Compound; Space group; System; Method; Remark; Result; experiment
amorphous SiO2/HfO2 with an oxide layer of 50% Ag and 50% Ba; -; -; r2SCAN; a learned potential made the glass; "added thickness 2.49 Å; energy per cation from its crystalline oxide -0.775 eV"; -
rhombohedral Zn2SiO4 (21-31)/rhombohedral Bi2GeTe4 (0001) interface; -; -; r²SCAN+rVV10; -; "work of separation 0.421 J/m²; shortest distance across 2.68 Å; interface dipole 0.956 eV"; -
orthorhombic NiSi (111)/cubic SnF3 (100) interface; -; -; r²SCAN+rVV10; -; "shortest distance across 1.96 Å; interface dipole -1.24 eV"; -
delta-molybdenum mononitride; P6_3mc; -; r2SCAN; -; energy of formation -0.5 eV per atom; MoN (phase not stated): formation enthalpy = -17 kcal/mol, or -0.369 eV/atom
orthorhombic V2MoO8 (010) grown on orthorhombic Ta3N5 (001); -; -; r²SCAN+rVV10 with HSE06 band edges; -; "valence offset (film less substrate) -1.44 eV; conduction offset (film less substrate) -1.72 eV"; -
HfTaRe2; Fm-3m; partner: sapphire(0001), face: (1 1 1); a learned potential, on a structure that it relaxed and DFT didn't; -; work of adhesion to sapphire(0001) by a learned potential, on a structure that it relaxed and DFT didn't 3.05 J/m²; -
θ-alumina; C2/m; -; r2SCAN; -; bulk modulus 205 GPa; Al2O3 (R-3c): bulk modulus = 255 GPa
Pm-3m Ti3AlN(100) on Pnma PtSi(011); -; -; r²SCAN+rVV10; -; "work of separation 2.80 J/m²; shortest distance across 2.41 Å; contact potential -0.860 eV"; -
Pm-3m HfIr3(110) on Fm-3m CdO(100); -; -; r²SCAN+rVV10; -; "shortest distance across 2.04 Å; interface dipole 0.432 eV"; -
trigonal HfS2 (0001) grown on cubic Si (110); -; -; r²SCAN+rVV10 with HSE06 band edges; -; "valence offset (film less substrate) -0.811 eV; conduction offset (film less substrate) -0.0805 eV"; -
cubic Au (111)/cubic InTe (111) interface; -; -; r²SCAN+rVV10; -; "work of separation 1.57 J/m²; shortest distance across 2.64 Å; contact potential 1.05 eV"; -
Ca6TiO8; Fm-3m; (210) surface plane; r2SCAN; -; surface energy 1.2 J/m²; -